When unstrained Te (trigonal, P3121) is measured, the highest zone-centre phonon is 140 cm⁻¹ (300 K, Raman scattering). DFT-PBE gives trigonal Te in P3121 (-0.75% biaxial strain in the (10-10) plane) (remark: without LO-TO splitting) a highest optical phonon frequency at Γ of 131 cm^-1.